Calculated properties

When ZnCd2SeTe2 in Cmc21 is calculated with DFT-LDA (remark: doubtful: it includes the strain energy of another functional's geometry), the ΔEf is -0.4 eV per atom.

We ran DFT (PBEsol) on Ga5AlCu4Sc2 in Cmmm and found that its ΔEf is -0.3 eV per atom.

When LiNbO3-type MgTiO3 in R3c is calculated with DFT-LDA (remark: doubtful: it includes the strain energy of another functional's geometry), the ΔEf is -3.3 eV per atom. When MgTiO3 (R-3) is measured, the formation enthalpy is -1570 kJ/mol (298 K, Kubaschewski's thermochemical tables).

We ran OFR2 on ordered Ge2.5Si1.5C in Imm2 (remark: doubtful: it includes the strain energy of another functional's geometry) and found that its ΔEf is 0.4 eV per atom.

When Ba2Mg6SiGe2 in Amm2 is calculated with SCAN+rVV10 (remark: doubtful: it includes the strain energy of another functional's geometry), the ΔEf is -0.3 eV per atom.

We ran DFT-LDA on Mg3Ge2 in P43212 (remark: doubtful: it includes the strain energy of another functional's geometry) and found that its ΔEf is -0.2 eV per atom.

We ran HSE06 hybrid DFT on Au2CsP in Cmcm and found that its ΔEf is -0.5 eV per atom.

When VZrHfS6 in P312 is calculated with PET-OMat-S (machine-learned potential) (remark: doubtful: it includes the strain energy of another functional's geometry), the ΔEf is -1.3 eV per atom.